molybdenum cobalt boride Mo₂CoB₂ (space group Immm), (001) slab, CoB₂-terminated, with Mo beneath | r²SCAN | work function: 5.10 eV
M'-type TmTaO₄, (010) slab, terminated by 2 O, with Tm beneath, from the bulk band edges | HSE (remark: 4f levels left out) | ionization potential: 8.84 eV
rubidium silver tantalum sulfide Rb₂AgTaS₄ (space group Fddd), neutral V_S defect, S-rich limit | r²SCAN+rVV10 | defect formation energy: 3.38 eV
AgVP2S6 (space group P2/c) | r²SCAN+rVV10 | volume: 20.5 Å³ per atom [experiment: volume 20.47 Å³/atom (diffraction)]